Computed values

Co2GaAl, thin (110)-oriented layer, ca. 8 Å thick, outermost aluminum exchanged for indium | DFT (PBEsol) | avg. NN distance rNN 2.414 Å | geometric thickness (center to center of the outermost atoms) 7.074 Å | nearest-neighbour separation between a substitutional atom and the host film 2.580 Å
trigonal CdZn7O8 [P3m1, trigonal], neutral point defect Va(Zn) (site 3 of 7), cell size N_atoms = 48 | DFT (PBEsol) (remark: doubtful: the moment doesn't fit the electron count, so bands are partly filled on this k-mesh) | M_tot per cell 1.357 μ_B | largest single-site spin moment (m_max) 0.284 μ_B
GaAl4PAs4 [Cm] | hybrid DFT (HSE06) | calculated smallest direct gap 2.079 eV
tetragonal RbNaMg2P2 [P4mm, tetragonal] | DFT (PBEsol) | polycrystalline shear modulus in the Voigt-Reuss-Hill approximation 15.94 GPa | Hill Young's modulus EH 39.50 GPa | c11 77.29 GPa | c12 6.75 GPa
orthorhombic Rh6SnPb [Cmmm, orthorhombic] | hybrid DFT (HSE06) | average volume per atom 15.2 Å^3/atom
Nb4Pt [Fmmm], (100) surface, 3.4 Å film | r²SCAN+SOC (remark: doubtful: it includes the strain energy of another functional's geometry) | γ_surf 2.51 J m⁻²
Co5NiAl6 [P2/m] | DFT (r2SCAN) | average volume per atom 11.3 Å^3/atom
Cd3ZnSSe3 [Amm2], Al substituting for Zn, 1 in 4 | r²SCAN+D3(BJ) | substitutional energy 0.62 eV
rhombohedral Co [R-3m, rhombohedral], (0001) surface, 6.7 Å thick | DFT (PBEsol) | calculated VBM–CBM gap 0.00 eV; vs experiment: bulk Co (P63/mmc): band gap = 0 eV (a metal, no gap)
MnRhP [P-62m] | hybrid DFT (HSE06) | density of states within about 0.4 eV of the Fermi energy 0.373 states/eV per atom | spin polarisation near the Fermi level -14.69 % | largest single-site spin moment (m_max) 4.008 μ_B
tetragonal Zr2Co2Sn [P4/mbm, tetragonal], (100) surface, 10.6 Å thick | hybrid DFT (HSE06) | density of states within about 0.2 eV of the Fermi energy 0.469 states/eV per atom
orthorhombic Zr5Si2As [Fmmm, orthorhombic] | DFT (PBEsol) | density of states within about 0.4 eV of the Fermi energy 0.797 states/eV per atom
tetragonal K2MnI5 [I4mm, tetragonal], (100) surface, 12.5 Å thick | vdW-DF | largest single-site spin moment (m_max) 4.067 μ_B
monoclinic AgCu3Au4Sn4 [C2/m, monoclinic], (010) surface, 6.5 Å thick | MACE-MPA-0 (machine-learned potential) | γ_surf 0.49 J m⁻²
CuHg2BSe4 [C2] | HSEsol | calculated VBM–CBM gap 0.64 eV
tetragonal SrPdRuGe2 [I-4m2, tetragonal], neutral point defect Va(Ru), relative to the pure elements, supercell of 25 atoms | WC (remark: doubtful: it includes the strain energy of another functional's geometry) | formation energy E_f 1.01 eV